Computed values

Hf2Ti3CN4 in R-3m, B substituting for N (next to 3 Hf and 3 Ti), 25% B
functional: r2SCAN meta-GGA
electronic density of states near the Fermi level (within about 0.4 eV): 0.344 states/eV per atom

W3MoTeSe7 in No. 6
functional: PBE+D3(BJ)
calculated energy gap: 0.00 eV

Ta2TiVC4 in C2/m
functional: r2SCAN meta-GGA
electronic density of states near the Fermi level (within about 0.2 eV): 0.397 states/eV per atom

In3GaP4 in No. 160, (11-20) slab, t_film = 4.1 Å
functional: PBE+D3
calculated smallest valence-to-conduction band gap at the same k-point: 2.090 eV
observed: In0.75Ga0.25P (P63mc): band gap 1.6 eV (nanostructure, 10 K, photoluminescence assigned to band-to-band emission)

Ti2AlSi2Ge in No. 5
functional: DFT (PBE)
volume per atom: 15.3 A^3/atom

AuCu2Sn in No. 40, (100) slab, t_film = 4.3 Å
functional: DFT (PBE)
workfunction: 4.54 eV

SnGeSb2Te5 in No. 8, (010) slab, t_film = 12.4 Å
functional: HSEsol
IP: 4.87 eV

Ba2Ni5Ge4 in No. 12, (100) slab, t_film = 5.4 Å
functional: WC
workfunction: 2.69 eV

WMoO6 in No. 129, substitutional vanadium on the W site, 1 out of 4
functional: DFT (PBEsol)
remark: doubtful: the moment doesn't fit the electron count, so bands are partly filled on this k-mesh
total spin moment ms of the cell: 0.556 μB
max. atomic spin moment ms: 0.080 μB

AgAl3 in No. 12, (010) slab, t_film = 7.4 Å
functional: DFT (PBE)
workfunction: 4.06 eV

M'-YTaO4 in No. 13, (010) slab, t_film = 16.6 Å
functional: HSE06@PBE
calculated energy gap: 5.99 eV
observed: YTaO4 (P2/c): optical gap 5.1 eV (at an unstated temperature, from absorption and luminescence, on a powder)

Co2PdNi2 in No. 107, (110) slab, t_film = 5.3 Å
functional: r2SCAN meta-GGA
workfunction: 4.78 eV